First-principles data

With optB88-vdW, we obtain for PbBrF in P4/nmm a unit-cell parameter a of 4.205 angstrom and a cell length c of 7.656 angstrom. In experiments on PbBrF (P4/nmm), a = 4.188, c = 7.605 Å (tetragonal).

With vdW-DF2, we obtain for alpha-KHF2 in I4/mcm a volume per atom of 13.9 Å^3/atom. When KHF2 (I4/mcm) is measured, the volume is 13.68 Å³/atom (diffraction).

With vdW-DF3-opt2, we obtain for thiospinel iron chromium sulfide a net magnetization of 0.29 μ_B/atom. In experiments on it, the saturation moment per atom is 0.227 μB (spinel).

Calculations on periclase (magnesia) with r2SCAN+D3 yield a single-crystal elastic constant C33 of 329 GPa, a single-crystal elastic constant C44 of 159 GPa and a single-crystal elastic constant C66 of 159 GPa. Experimentally, MgO (Fm-3m) has a C44 of 156.2 GPa (single crystal, ultrasonic).

With HSEsol, we obtain for CaZn$_2$ in Imma a formation energy from the elements of -0.26 eV per atom. Experimentally, it has a formation enthalpy of -22.5 kcal/mol (298 K).

Calculations on demicheleite-(Br) (bismuth sulfide bromide) in Pnma with r2SCAN+D4 yield a formation energy from the elements of -0.65 eV per atom. Experimentally, it has a formation enthalpy of -168.2 kJ/mol (powder, 298 K, decomposition pressure measurements).

Calculations on Li2ZrF6 in P-31m with r2SCANh yield a unit-cell parameter a of 4.939 angstrom and a cell length c of 4.632 angstrom. Measurements on it find a = 4.973, c = 4.658 Å (hexagonal).

Calculations on monoclinic copper(II) oxide with HSE06+D3 (remark: the highest polar mode's) yield a ν$_{TO}$(Γ) of 561 cm^-1.

With HSE06+D3, we obtain for Pb5(PO4)3Cl in P63/m a formation energy from the elements of -1.96 eV per atom.

Calculations on Cr5Ge3 in I4/mcm with HSE06+D3 yield a Cr spin moment of 3.43 μ_B.

With HSE06 with spin-orbit coupling, we obtain for TlAsS$_2$ in P2$_1$/c (on the r2SCAN+rVV10 structure) a theoretical smallest direct band-gap energy E$_g$,dir of 2.29 eV. When it is measured, the band gap is 2.25 eV (lorandite, single crystal, polarized optical spectroscopy).

With DFT-PBEsol, we obtain for wurtzite ZnO in P63mc an ε$_∞$ of 5.32. Measurements on ZnO (P63mc) find an electronic permittivity of 3.75 (wurtzite).

Calculations on alpha-K$_2$Hg$_3$Sn$_2$S$_8$ with DFT-r2SCAN yield a cohesive energy per atom of 2.85 eV per atom.

Calculations on Pb$_4$Ga$_4$GeS$_{12}$ in P-42$_1$c with rev-vdW-DF2 yield a formation energy from the elements of -0.64 eV per atom.

Calculations on Tl-2212 (Tl2212) with PBE0 yield a volume per atom of 14.9 Å^3/atom. In experiments on Tl2Ba2CaCu2O8 (I4/mmm), the volume is 14.52 Å³/atom (diffraction).

With DFT-PBEsol, we obtain for orthorhombic NaSc(SeO3)2 in Pnma a formation energy from the elements of -1.78 eV per atom.